Calculated properties

Crystal & Symmetry & Case & Theory & Result & observed \\
\hline
Ni$_{12}$Fe$_{11}$TiO$_{32}$ & R$\bar{3}$m & - & a Pourbaix diagram (r2SCAN+U, with tabulated energies of ions and oxides) & peak proportion of atoms other than oxygen and hydrogen passing into solution or the gas phase in the 0.6 to 1.5 V window at pH 14 27 %; volume of O-bearing solid corrosion products normalised to the parent volume where the parent is least stable in the 0.6 to 1.5 V window at pH 14 0.8; max. ΔG$_{pbx}$ (pH 14, 0.6 to 1.5 V) 0.05 eV/atom & - \\
CaAgN & Fddd & - & r2SCAN+rVV10 & V/N 16.3 Å³ per atom & - \\
Pd$_{3}$PbBiS$_{2}$ & R$\bar{3}$m & - & r2SCAN & V/N 21.2 Å³ per atom & - \\
YbMgGe & Pnma & - & r2SCAN & G-modulus 42 GPa; Young's modulus E 101 GPa & - \\
RhPdZn$_{2}$ & Fm$\bar{3}$m & - & r2SCAN & V/N 13.5 Å³ per atom & - \\
Na$_{13}$Ni$_{7}$O$_{20}$ & P$\bar{1}$ & - & r2SCAN+U & V/N 10.0 Å³ per atom & - \\
NaSr3TaAs4 & C2 & - & PBE & V/N 30.5 Å³ per atom & - \\
cobalt carbonate & R$\bar{3}$c & - & PBEsol+U+V & fraction of d character at the top of the valence band in PBEsol+U+V 11 %; mean Hubbard parameter U from linear-response calculations 7.85 eV; linear-response inter-site V averaged over the ligands 0.95 eV & - \\
CoFeCrO$_{4}$ & Imma & - & r2SCAN & theoretical density 5.34 g cm⁻³; energy relative to competing phases -1 meV per atom; E$_{coh}$ 5.30 eV/atom & - \\
Mg2ZrBr6 & P3m1 & - & r2SCAN with spin-orbit coupling & energy gap from the r2SCAN meta-GGA with spin-orbit interaction 1.23 eV & - \\
NaOH & C2/c & - & PBE & theoretical energy band gap 2.61 eV & - \\
corundum-type cobalt(III) oxide & - & - & PBEsol, harmonic & lowest Γ-point optical phonon frequency (PBEsol, negative if imaginary) 268 1/cm; PBEsol wavenumber of the highest mode at q = 0 with no LO-TO correction 673 1/cm; min ω$_{ph}$(q) over cell-doubling q (PBEsol, < 0 if imaginary) 172 1/cm; largest imaginary phonon frequency from PBEsol (shown as negative, 0 if none) 0 1/cm; upper edge of the PBEsol phonon spectrum 673 1/cm; ⟨ω$_{ph}$⟩ from PBEsol 460 1/cm & - \\
Sr$_{6}$SbAsN$_{2}$ & Fm$\bar{3}$m & no spin & r2SCAN+rVV10 & heat of formation -1.14 eV/atom & - \\
TlPt$_{2}$Se$_{3}$ & P$\bar{3}$m1 & - & HSE06+D3 & heat of formation -0.49 eV/atom & - \\
BaCu$_{2}$ThSe$_{4}$ & Cm & - & r2SCAN+rVV10 & V/N 26.8 Å³ per atom & - \\
TiTaGaC & P6$_{3}$mc & - & PBE & net magnetization 0.00 μB/atom & - \\
CsCa(OH)$_{3}$ & P6$_{3}$/m & - & r2SCAN & heat of formation -1.80 eV/atom & - \\
KNpO2(PO4) & P4/nmm & - & PBE & maximum on-site magnetic moment 0.79 Bohr magnetons; magnetisation μ$_{0M}$ 0.00 T; lowest energy among non-FM spin configurations, referenced to FM 0.0 meV per magnetic atom & - \\
RbBF4 & P4/nbm & - & HSE06 & theoretical E$_{g}$^dir 9.80 eV & - \\
BaFe2O4 & P21 & - & r2SCAN+U & maximum on-site magnetic moment 3.67 Bohr magnetons; magnetisation μ$_{0M}$ 0.00 T; lowest energy among non-FM spin configurations, referenced to FM -306 meV per magnetic atom & BaFe2O4 (Cmc21): ordered moment 4.58 μB (for Fe) \\
AgPbAuS$_{2}$ & C2/c & - & r2SCAN+rVV10 & theoretical density 8.13 g cm⁻³; E$_{coh}$ 3.55 eV/atom & - \\
SrTi$_{2}$OF$_{5}$ & I4mm & - & r2SCAN & net magnetization 0.00 μB/atom & - \\
Li$_{2}$FeTiO$_{4}$ & Cm & - & r2SCAN+U & heat of formation -2.48 eV/atom & - \\
Zn$_{2}$Mn$_{2}$TeO$_{8}$ & C2/m & - & r2SCAN & maximum on-site magnetic moment 3.24 Bohr magnetons; magnetisation μ$_{0M}$ 0.00 T; lowest energy among non-FM spin configurations, referenced to FM -4 meV per magnetic atom & - \\
magnesium hydride & P4/nmm & - & r2SCAN & theoretical density 1.72 g cm⁻³; E$_{coh}$ 2.28 eV/atom & MgH2 (P42/mnm): cohesive energy 2.27 eV per atom; MgH2 (tetragonal, P42/mnm): density 1.45 g/cm³ (298 K) \\
cubic cobalt(II) oxide & Fm$\bar{3}$m & - & HSE06 & theoretical energy band gap 3.60 eV & - \\
GdTi$_{2}$Ni$_{3}$Sn$_{3}$ & P3m1 & - & r2SCAN & G-modulus 56 GPa; Young's modulus E 143 GPa & - \\
clinopyroxene CaMnGe$_{2}$O$_{6}$ & - & - & r2SCAN+U & heat of formation -2.33 eV/atom & - \\
Sr$_{6}$Au$_{2}$N$_{3}$Cl & P$\bar{3}$m1 & - & r2SCAN & theoretical density 5.79 g cm⁻³; energy relative to competing phases 5 meV per atom; E$_{coh}$ 3.83 eV/atom & - \\
BaSrPtH6 & Pbam & - & r2SCAN & theoretical energy band gap 1.78 eV & - \\
Mg3(BO3)(OH)3 & P63/m & - & r2SCAN & V/N 8.5 Å³ per atom & volume 8.27 Å³/atom (diffraction) \\
LiBe$_{3}$O$_{2}$F$_{3}$ & I$\bar{4}$m2 & - & r2SCAN & theoretical density 2.81 g cm⁻³; energy relative to competing phases 71 meV per atom; E$_{coh}$ 5.50 eV/atom & - \\